Computed values

At the GGA-PBEsol level, orthorhombic SSeTeZn$_3$ (space group No. 44) (remark: without LO-TO splitting) shows a highest-frequency Γ mode without LO–TO splitting of 279 cm^-1. According to GGA-PBEsol, tetragonal B$_2$NP (space group No. 115) (remark: without LO-TO splitting) has a highest-frequency Γ mode without LO–TO splitting of 908 cm^-1. According to SevenNet-l3i5 (machine-learned potential), hexagonal NbTiN$_2$ (niobium titanium nitride) (space group No. 174) (remark: without LO-TO splitting) has a highest-frequency Γ mode without LO–TO splitting of 623 cm^-1. According to PBE+D3, ZB gallium arsenide (+2% biaxial strain parallel to (110), zero out-of-plane strain) (remark: without LO-TO splitting) has a highest-frequency Γ mode without LO–TO splitting of 248 cm^-1. In the lab, unstrained GaAs (F-43m) shows a highest zone-centre phonon of 268.2 cm⁻¹ (far-infrared ellipsometry). According to PET-OMat-S (machine-learned potential), tetragonal Ba$_2$CuSe$_6$Te (space group No. 87) (remark: without LO-TO splitting) has a highest-frequency Γ mode without LO–TO splitting of 202 cm^-1. At the MACE-MPA-0 (machine-learned potential) level, trigonal ordered HgS$_{0.5}$Se$_{0.5}$ (space group No. 156) (remark: without LO-TO splitting) shows a highest-frequency Γ mode without LO–TO splitting of 219 cm^-1. At the GGA-PBE level, tetragonal HfAu$_2$ intermetallic (space group No. 139) (at p = 8 GPa) (remark: without LO-TO splitting) shows a highest-frequency Γ mode without LO–TO splitting of 158 cm^-1. At the GGA-PBEsol level, rocksalt strontium oxide (remark: without LO-TO splitting) shows a highest-frequency Γ mode without LO–TO splitting of 205 cm^-1. In experiments on SrO (Fm-3m), the highest zone-centre phonon is 224 cm⁻¹.